Simulation summary

ordered Mg$_{0.75}$Zn$_{0.25}$S [P$\bar{4}$3m, no. 215] by vdW-DF2 => V/N 23.1 A^3/atom
HfZr$_2$Pt$_3$ [Immm, no. 71] by r2SCAN => density ρ 13.83 g/cm^3, mean nearest-neighbour distance 2.741 Å, a 3.615 Å, unit-cell parameter b 4.222 Å, lattice constant c 14.88 Å, average bond length from Pt to its 11 closest atoms 2.971 Å
TiIr$_5$ [Cmmm, no. 65] by PBEsol => formation energy -0.45 eV/atom
Ca4CdSnPb [R3m], 1 + 1 superlattice by r2SCAN+rVV10 => density of states within about 0.4 eV of the Fermi energy 0.222 states/eV per atom
ZrTiSe2S2 [Cm], 1 + 1 superlattice by rVV10 => formation energy -1.37 eV/atom
ordered Mg$_2$Zn$_{0.5}$Hg$_{0.5}$As$_2$ [P3m1, no. 156], superlattice with a 1 + 1 repeat by PET-OMat-S (machine-learned potential) => B$_0$ 54 GPa
HfInN$_2$ [P4/mmm, no. 123], superlattice with a 3 + 3 repeat by r2SCAN => V/N 12.2 A^3/atom
PtRhCo$_8$ [P2$_1$/m, no. 11], superlattice with a 2 + 2 repeat by r2SCAN => calculated band gap 0.00 eV
ordered Hf$_{0.5}$Zr$_{0.5}$SnS$_4$ [P2/m, no. 10], superlattice with a 1 + 1 repeat by HSE06+D3(BJ) => threshold energy for strong absorption (10 per micrometer) 2.387 eV, reflectance at 589 nm 28.38 %, RI at 589 nm 3.260, 589 nm extinction coefficient 0.247, RI at 193 nm 2.998, 193 nm extinction coefficient 1.683
W$_2$IrPt$_5$ [Amm2, no. 38] by PET-OMat-S (machine-learned potential) => formation energy -0.21 eV/atom
VCrN [P31m, no. 157], superlattice with a 1 + 1 repeat by r2SCAN => V/N 9.9 A^3/atom
TaSe2, sheet, two layers, parallel, Se over Se by r2SCAN+rVV10 => calculated band gap 0.00 eV
CaO by rigid-ion Morse (force field) => Hill-averaged shear modulus G$_H$ 65.92 GPa, polycrystalline Young's modulus (Hill) 167.2 GPa, single-crystal elastic constant C11 269.3 GPa, single-crystal elastic constant C12 45.61 GPa, single-crystal elastic constant C44 45.59 GPa, Hill-averaged Poisson ratio 0.268; vs expt.: shear modulus 81 GPa, Young's modulus 200 GPa (ceramic), C11 226 GPa, C12 59 GPa (NaCl type, single crystal, 298 K, adiabatic), C44 80.6 GPa (298 K, quoted from Dragoo and Spain), Poisson's ratio 0.23
AgCuAuInBi$_2$ [Pmm2, no. 25], superlattice with a 1 + 1 repeat by SCAN => reflectance at 589 nm 69.64 %, RI at 589 nm 2.086, 589 nm extinction coefficient 4.238, RI at 193 nm 0.895, 193 nm extinction coefficient 1.837
InAl$_2$NP$_2$ [P3m1, no. 156] by r2SCAN => calculated band gap 0.39 eV
CoRu$_2$Sb [P4/mmm, no. 123] by r2SCAN (remark: not the ground state) => net spin moment 0.81 Bohr magnetons per atom
Ta$_4$Al$_3$Si$_3$ [P2/m, no. 10], superlattice with a 1 + 1 repeat by PBEsol => V/N 15.5 A^3/atom
rhombohedral MoB$_2$ by r2SCAN => a 3.016 Å, lattice constant c 20.89 Å, density ρ 7.118 g/cm^3, mean nearest-neighbour distance 1.935 Å, average bond length from Mo to its 10 closest atoms 2.339 Å; vs expt.: a = 3.015, c = 20.971 Å, density 7.12 g/cm³ (rhomb)
MgIr$_2$CoC [P4/mmm, no. 123] by PBEsol (remark: doubtful) => net spin moment 0.07 Bohr magnetons per atom
V$_2$Co$_3$Rh$_3$ [R$\bar{3}$m, no. 166], superlattice with a 1 + 1 repeat by LDA => density of states within about 0.4 eV of the Fermi energy 0.956 states/eV per atom
B1 NbC by HSE06 => V/N 11.0 A^3/atom; vs expt.: volume 11.16 Å³/atom (diffraction)
Sr$_2$Au$_3$Al$_4$As [P$\bar{4}$m2, no. 115] by PET-OMat-S (machine-learned potential) => maximum zone-centre vibrational frequency of the computational cell 295.1 cm⁻¹
AgGaS2 [P-4m2] by r2SCAN => B$_0$ 69 GPa; vs expt.: AgGaS2 (chalcopyrite, I-42d): bulk modulus 67 GPa
Li$_3$AgH$_4$S$_4$ [P2, no. 3] by HSE06 => hole eff. mass (directional harmonic avg.) 0.988 m0